Computed values

CrZr<sub>8</sub> in I4/mmm
functional: DFT-PBEsol
average volume per atom: 21 Å³/atom

Sn<sub>4</sub>Zn<sub>2</sub>Se<sub>5</sub>Te in P3m1
functional: PET-OMAD-S (machine-learned potential)
average volume per atom: 24 Å³/atom

B19 PtTi, [010] axis strained uniaxially by +4.5%
functional: SG4
average volume per atom: 15 Å³/atom
observed: unstrained PtTi (Pm-3m): volume = 16.26 Å³/atom (diffraction)

GeI<sub>3</sub> in R-3
functional: r²SCAN+D3(BJ)
average volume per atom: 43 Å³/atom

SnCdZn<sub>2</sub>Ca<sub>2</sub>Ba in R3m
functional: hybrid DFT (HSE06)
average volume per atom: 30 Å³/atom

Al<sub>2</sub>InAg<sub>3</sub>Se<sub>6</sub> in I2<sub>1</sub>2<sub>1</sub>2<sub>1</sub>
functional: DFT-PBEsol
average volume per atom: 25 Å³/atom

PtNiNb<sub>6</sub> in Pm-3
functional: DFT-PBEsol
average volume per atom: 16 Å³/atom

Zr<sub>2</sub>HfS<sub>3</sub>Se<sub>3</sub> in Cm, +1.6% equibiaxial strain in (001)
functional: r²SCAN+D3(BJ)
average volume per atom: 25 Å³/atom